Crystal; Symmetry; Case; Method; Remark; Result; observed
BaNb2O6 (barium metaniobate); No. 225; -; HSE06; -; "theoretical smallest direct gap 2.75 eV; bandgap calculated with spin–orbit coupling (SOC) 2.71 eV; ρ_calc 5.54 g/cm³; formation energy ΔE_cp relative to the most competing phases 94 meV per atom"; "BaNb2O6 (C2221): band gap 3.84 eV (powder, diffuse reflectance), band gap 3.77 eV (powder, diffuse reflectance); BaNb2O6 (orthorhombic): density 5.44 g/cm³ (298 K)"
ScPtCd; No. 189; (30-32)-oriented surface; r²SCAN; -; vacuum work function 3.82 eV; -
Ti7VN8; Fm-3m; -; PBEsol; -; "modulus of elasticity in shear 200 GPa; elastic modulus 493 GPa"; -
Y3GaO6; No. 36; (110)-oriented surface; r²SCAN+rVV10; -; "semilocal EA 1.23 eV; ionisation potential from a semi-local functional 5.61 eV"; -
InGa2Te3; C2/m; neutral Te vacancy, Te-rich; r²SCAN+rVV10; -; defect formation enthalpy ΔH_f 2.12 eV; -
C12F12; P63/m; -; r²SCAN+rVV10; -; formation enthalpy -0.93 eV per atom; -
AuIn; No. 62; (011)-oriented surface; RPBE; -; vacuum work function 4.01 eV; -
Hf2Co2Ga; No. 127; -; r²SCAN; -; "ρ_calc 11.43 g/cm³; formation energy ΔE_cp relative to the most competing phases 112 meV per atom; cohesive energy of the solid 5.36 eV per atom; DOS at the Fermi level 0.70 per eV per atom"; -
HfTi5C6; No. 12; -; r²SCAN; -; atomic volume 10.6 Å3/atom; -
HfCuSiAs; P4/nmm; -; r²SCAN+rVV10; -; formation enthalpy -0.61 eV per atom; -
Ga4SnS7; No. 7; -; DD-r²SCANH with spin-orbit coupling; -; minimum direct energy gap less the fundamental gap with the dielectric-dependent hybrid DD-r²SCANH 0.22 eV; -
Ge7OsTe16; No. 82; -; HSE06; -; theoretical bandgap 0.54 eV; -
MnV2O5; No. 63; (010)-oriented surface; r²SCAN+rVV10; about 0.9 eV less on a face of like energy; "semilocal EA 5.12 eV; ionisation potential from a semi-local functional 5.62 eV"; -
YInSe3; No. 160; (0001)-oriented surface; r²SCAN+rVV10; may be polar; surface energy γ 0.26 J/m2; -
Gd24Ga7BO48; No. 8; -; r²SCAN; -; K_0 142 GPa; -
Mn2FeGe3; No. 65; -; r²SCAN; -; atomic volume 14.9 Å3/atom; -
HfSnO3; No. 55; -; HSE06; -; magnetic moment 0.00 μ_B/atom; -
Ag2HgGeTe4; I-42m; -; HSE06; -; theoretical bandgap 0.23 eV; -
La7Ta3W4O30; No. 146; -; HSE06; -; "theoretical smallest direct gap 5.01 eV; bandgap calculated with spin–orbit coupling (SOC) 4.91 eV; ρ_calc 7.77 g/cm³; formation energy ΔE_cp relative to the most competing phases 11 meV per atom"; -
LuPt; Pnma; (100) surface; r²SCAN; -; surface energy γ 1.51 J/m2; -
LiCaAsO4; No. 63; (010)-oriented surface; r²SCAN; -; "ΔE_ads(H2O) at a metal/metalloid cation site -1.18 eV; ΔE_ads(NH3) at a metal/metalloid cation site -1.05 eV; H2O adsorption energy minus NH3 adsorption energy on a metal/metalloid cation -0.13 eV"; -
Bi2MgSnO6; No. 146; -; r²SCAN+rVV10; -; formation enthalpy -1.86 eV per atom; -
NaCl-type calcium telluride; -; -; r²SCAN+rVV10; -; "ρ_calc 4.36 g/cm³; cohesive energy of the solid 4.29 eV per atom"; density 4.33 g/cm³ (B1), cohesive energy 662 kJ/mol (heats of formation)
Cs2SnO3 (cesium stannate); No. 63; -; HSE06; -; atomic volume 21.5 Å3/atom; -
Ca8Mn15GeSb16; No. 8; -; r²SCAN+rVV10; -; "ρ_calc 5.04 g/cm³; formation energy ΔE_cp relative to the most competing phases 33 meV per atom; cohesive energy of the solid 3.55 eV per atom"; -
Ba2Ga3Ge; No. 69; -; r²SCAN; -; K_0 45 GPa; -
Ca23Hf4MoO32; Cmmm; -; r²SCAN; -; "modulus of elasticity in shear 73 GPa; elastic modulus 180 GPa"; -
cubic germanium monotelluride; No. 225; -; r²SCAN+rVV10; -; atomic volume 26.5 Å3/atom; volume 26.81 Å³/atom (diffraction)
MgAgSb (magnesium silver antimonide); No. 120; -; r²SCANh; -; theoretical bandgap 0.55 eV; band gap 0.16 eV (estimate from experiment)
Pr2VSbO8; No. 119; (100)-oriented surface, slab: large; r²SCAN; -; "ΔE_ads(H2O) with the XC functional of this run -0.85 eV; ΔE_ads(NH3) with the XC functional of this run -0.94 eV; E_ads(H2O) − E_ads(NH3) with this run's functional 0.08 eV"; -
Ti4PbC3; No. 194; -; r²SCAN; -; "modulus of elasticity in shear 122 GPa; elastic modulus 296 GPa"; -
AgBi7Sb24Se48; Cm; -; r²SCAN+rVV10; -; "ρ_calc 6.06 g/cm³; formation energy ΔE_cp relative to the most competing phases 30 meV per atom; cohesive energy of the solid 3.01 eV per atom; DOS at the Fermi level 0.13 per eV per atom"; -